crystal, symmetry, case, functional, remark, result, expt.
WTe2, Pmn2_1, -, optB86b-vdW, -, a-axis length 3.497 Å; b 6.284 Å; unit cell dimension c 14.216 Å, "a = 3.496, b = 6.282, c = 14.073 Å (orthorhombic Td, earlier experimental lattice parameter, on the paper's own axes)"
full-Heusler Ni2TiIn, -, -, vdW-DF3-opt2, -, mean atomic volume 14 Å³/atom, -
CaAlSiN3, Cc, -, PBEsol, -, mean atomic volume 12 Å³/atom, -
α-Sm, R-3m, -, BLYP, -, a-axis length 3.709 Å; unit cell dimension c 26.723 Å, "a = 3.629, c = 26.207 Å (α, 298 K)"
BaLa2In2S7, Pbam, r²SCAN-relaxed geometry, PBEsol with ACBN0's U's, -, calculated electronic band gap 2.2 eV, -
manganocolumbite (MnNb2O6), -, structure optimized with r2SCAN+U, HSE06, "on the structure from r²SCAN+U, of the electrons alone, at long wavelengths", refr. index 2.20; linear birefringence 0.109, -
alpha-CoI2, P-3m1, -, r2SCAN, -, E_form -0.3 eV per atom, formation enthalpy -89 kJ/mol (298 K)
Li3Al2, R-3m, -, r²SCAN+D3, -, a-axis length 4.409 Å; unit cell dimension c 13.961 Å, "a = 4.508, c = 14.259 Å"